Simulation summary

At the r2SCAN+rVV10 level, NaLaGeSe4 (P21, No. 4) shows an average volume per atom of 27.1 Å³/atom. At the r2SCAN level, AgYTe2 (P-421m) shows an average volume per atom of 29.9 Å³/atom. At the r2SCAN level, CaBe2Ge2-type LaNi2As2 shows an average volume per atom of 17.0 Å³/atom. According to HSE06, Li5BiO5 (C2/m, No. 12) has an average volume per atom of 10.4 Å³/atom. As measured, Li5BiO5 (Cm) has a volume of 10.52 Å³/atom (diffraction). According to rev-vdW-DF2, YPI (C2/m) has an average volume per atom of 31.3 Å³/atom. According to r2SCAN, Li2Pd3Cu2 (P-3m1, No. 164) has an average volume per atom of 13.3 Å³/atom. At the r2SCAN level, VO2F (vanadium dioxyfluoride) (Pc, No. 7) shows an average volume per atom of 12.3 Å³/atom. At the r2SCAN+rVV10 level, Tl2MgSiSe4 (C2, No. 5) shows an average volume per atom of 28.4 Å³/atom. At the r2SCAN level, LaAgTa4O12 (Amm2, No. 38) shows an average volume per atom of 13.5 Å³/atom. According to r2SCAN+rVV10, CsSrAs (P-62m, No. 189) has an average volume per atom of 37.3 Å³/atom. According to r2SCAN, Li2Be2O3 (C2/m, No. 12) has an average volume per atom of 7.6 Å³/atom. According to r2SCAN, PdTi3S6 (P31m) has an average volume per atom of 19.0 Å³/atom. According to r2SCAN+rVV10, CuTeSe (Pmn21, No. 31) has an average volume per atom of 21.8 Å³/atom. At the r2SCAN+rVV10 level, Sr2GaSnN (P21/m) shows an average volume per atom of 25.3 Å³/atom. According to r2SCAN, BaNi2Si2 (I4/mmm, No. 139) has an average volume per atom of 19.5 Å³/atom. In the lab, BaNi2Si2 (Cmcm) shows a volume of 19.70 Å³/atom (diffraction). According to r2SCAN+rVV10, RhAsS (P213, No. 198) has an average volume per atom of 16.2 Å³/atom. At the HSE06 level, Ba3GeO (P63/m, No. 176) shows an average volume per atom of 31.2 Å³/atom. According to r2SCAN+rVV10, BiSeBr (Pnma) has an average volume per atom of 32.7 Å³/atom. According to HSE06, CuGaS2 (copper gallium sulfide) (Pmc21, No. 26) (without spin polarization) has an average volume per atom of 18.9 Å³/atom. When CuGaS2 (I-42d) is measured, the volume is 18.72 Å³/atom (diffraction). According to r2SCAN, WAsSe (R-3m, No. 166) has an average volume per atom of 20.6 Å³/atom. At the PBE level, YScFe4 (F-43m, No. 216) shows an average volume per atom of 15.0 Å³/atom. At the r2SCAN+rVV10 level, sinoite (disilicon dinitride oxide) shows an average volume per atom of 11.8 Å³/atom. As measured, it has a volume of 11.70 Å³/atom (diffraction). According to r2SCAN+rVV10, Nd4As5Te3 (Pm) has an average volume per atom of 26.1 Å³/atom. At the r2SCAN level, NdNbO4 (neodymium niobate) (P21/c, No. 14) shows an average volume per atom of 13.3 Å³/atom. Measurements on NdNbO4 (C2/c) find a volume of 13.22 Å³/atom (diffraction).